DFT results

formula & symmetry & system & method & remark & result & experiment \\
\hline
tetragonal Pt2Si & - & (110)-plane biaxial strain: +3.6% & vdW-DF & - & volume 17.5 A^3/atom & unstrained Pt2Si (I4/mmm): volume 15.49 Å³/atom (diffraction) \\
rhombohedral SnGeTe2 & R-3m & +1% uniaxial strain parallel to [11-20] & DFT-PBEsol & doubtful: the gap is so narrow that the bands may be crossed or inverted & computed smallest valence-to-conduction band gap at the same k-point 0.128 eV & - \\